Computed values

crystal; space group; case; lab value; theory; remark; result
SnGeSi2O8; Cmm2; -3% uniaxial strain along [100], other dimensions held; -; SevenNet-l3i5+D3(BJ) (machine-learned potential); -; "strain energy 13.93 meV per atom; uniaxial stress (tension positive) -16.48 GPa"
Cu3S2Se; P-6m2; -; -; PBEsol; -; atomic volume 17.3 Å3/atom
AlInO3; R3; -; -; MACE-MPA-0 (machine-learned potential); -; C44 53.57 GPa
AlGa5N4P2; Cm; -; -; MS2; -; atomic volume 13.7 Å3/atom
MoS2Te2W; P-6m2; -; -; PBE+D3(BJ); without LO-TO splitting; maximum zone-center phonon frequency (no LO-TO splitting) 404 cm-1
SbScSeTe2; C2/m; -; -; LDA; -; atomic volume 28.1 Å3/atom
CdI2-type hafnium(IV) sulfide; -; +1.5% biaxial strain in the (0001) plane; unstrained HfS2 (1T, P-3m1): highest zone-centre phonon 340.2 cm⁻¹ (300 K, Raman scattering); PBE+D3(BJ); without LO-TO splitting; maximum zone-center phonon frequency (no LO-TO splitting) 325 cm-1
N5Nb2Ta3; Amm2; -; -; PBEsol; -; formation energy -1.33 eV/atom
boron monophosphide (BP); P-6m2; started as WC type; -; LDA; doubtful: it includes the strain energy of another functional's geometry; relative energy vs. the wurtzite polymorph 1258 meV per atom
Mo2SSe3; -; sheet; -; r2SCAN; doubtful; IP 5.85 eV
HfNiSi4; R-3m; -; -; LDA; -; D(E) averaged from about 0.2 eV below to about 0.2 eV above EF 0.329 states/eV per atom
GaInMg3O6; R3m; -; -; PBE; -; effective mass of electrons 0.29 m_e
GeNi2Pd2Si3; Pm; -0.75% biaxial strain in the (001) plane; -; MACE-MPA-0 (machine-learned potential); -; "strain energy 0.953 meV per atom; average in-plane normal stress (+ tensile, − compressive) -1.490 GPa"
tetragonal perovskite strontium tin oxide; -; +3% biaxial strain in the (100) plane, other dimensions held; -; SevenNet-l3i5 (machine-learned potential); -; "strain energy 24.62 meV per atom; average in-plane normal stress (+ tensile, − compressive) 8.911 GPa"
CoNiRu2; Fm-3m; at 6 GPa; -; LDA; -; total magnetic moment per atom 0.37 Bohr magnetons per atom
indium(II) telluride (InTe); -; 2D sheet, +0.5% uniaxial strain in its plane, at right angles to a shortest lattice vector; -; HSE06@PBE; -; IP 5.77 eV
In3Ag5O4; Cm; -; -; PBEsol; -; formation energy -0.23 eV/atom
Al2CHf4N; P-3m1; -; -; PBE; -; D(E) averaged from about 0.2 eV below to about 0.2 eV above EF 0.351 states/eV per atom
CoMnSn4; I422; -; -; SevenNet-0 (machine-learned potential); not the ground state; formation energy -0.04 eV/atom
Sc2MnS4; Fd-3m; +1.6% uniaxial strain along [001], other dimensions held; -; PBE; -; "mean distance to the closest neighbouring atom 2.473 angstrom; d_min(Sc–first shell) 2.596 angstrom; distance from scandium to the furthest atom in its first coordination sphere 2.608 angstrom"
Ge2SSe3Sn2; Pm; -; -; rev-vdW-DF2; doubtful; effective mass of electrons 0.25 m_e
CuIn2Sn; Pm; -; -; PBEsol; -; formation energy 0.05 eV/atom
Cu2In; P6/mmm; on the lattice of LaCu2; -; PBE+SOC; -; "D(E) averaged from about 0.2 eV below to about 0.2 eV above EF 0.410 states/eV per atom; mean Fermi velocity ⟨vF⟩ 9.457 10⁵ m/s"
cementite-type tricobalt carbide; -; -; -; rSCAN; -; total magnetic moment per atom 0.97 Bohr magnetons per atom